DFT results

## Ge7Si5 in Cm, P_Si defect (site 1 of 5), with 6.67% phosphorus
SCAN results
calculated widest gap near the Fermi level: 0.456 eV
calculated gap between filled and empty levels: 0.000 eV

## CO2 in Ima2, P_O defect (site 2 of 3), with 12.5% phosphorus
DFT (r2SCAN) results
calculated widest gap near the Fermi level: 1.901 eV
calculated gap between filled and empty levels: 1.811 eV

## Cd3ZnS3Se in Ima2, neutral S_Se defect, 32-site supercell
DFT (PBEsol) results
calculated widest gap near the Fermi level: 0.952 eV
calculated gap between filled and empty levels: 0.952 eV

## Mo2Se3Te in P3m1, neutral Te_i defect, 24-site supercell
hybrid DFT (HSE06) results
remark: doubtful: the cells may differ in a second way, such as a distortion that only some of them made, so their differences needn't come from the stated change
calculated widest gap near the Fermi level: 0.203 eV
calculated gap between filled and empty levels: 0.203 eV
expt.: Mo2Se3Te (alloy, P63/mmc): optical gap = 1.42 eV (1 layer, photoluminescence peak)